{"compound": "Mg2Si2P3As", "space_group": "C2", "method": "r²SCAN", "calculated smallest direct gap [eV]": 1.576}
{"compound": "YSH", "space_group": "P63/mmc", "system": "on the lattice of CeSH", "method": "HSE", "calculated smallest direct gap [eV]": 2.732}
{"compound": "Rb2NaInF6", "space_group": "I4/m", "system": "+3.6% equibiaxial strain in (110)", "method": "r²SCAN", "calculated smallest direct gap [eV]": 6.266}
{"compound": "Ca2AsPS6", "space_group": "R3", "method": "HSE12", "calculated smallest direct gap [eV]": 3.878}
{"compound": "CdZn2Se3", "space_group": "P3m1", "method": "HSE", "calculated smallest direct gap [eV]": 1.847}
{"compound": "Ag5H4F", "space_group": "R-3m", "method": "HSE", "calculated smallest direct gap [eV]": 0.846}
{"compound": "Cd2SnO4", "space_group": "Pbam", "system": "+2.4% equibiaxial strain in (100)", "method": "GW (G₀W₀@r2SCAN)", "calculated smallest direct gap [eV]": 1.566}
{"compound": "Al6PAs5", "space_group": "C222", "system": "-0.75% equibiaxial strain in (001)", "method": "HSE", "calculated smallest direct gap [eV]": 2.129}
{"compound": "Ca2PbBr6", "space_group": "C2/m", "method": "HSE06+D3(BJ)", "calculated smallest direct gap [eV]": 4.304, "shear modulus (Hill average) [GPa]": 8.94, "Young's modulus (Hill average) [GPa]": 23.16, "Poisson's ratio (Hill average)": 0.295}
{"compound": "YVSe4", "space_group": "I41/amd", "method": "LDA", "remark": "doubtful: the gap is so narrow that the bands may be crossed or inverted", "calculated smallest direct gap [eV]": 0.262}
{"compound": "HgZn5S3Te3", "space_group": "P3m1", "method": "HSE", "calculated smallest direct gap [eV]": 0.196}
{"compound": "MgZn3S4", "space_group": "P-43m", "system": "-3% biaxial strain in the (001) plane", "method": "LDA", "calculated smallest direct gap [eV]": 2.347, "measured": "Zn0.75Mg0.25S (alloy, P63mc): band gap = 3.95 eV (film, 300 K, optical transmission)"}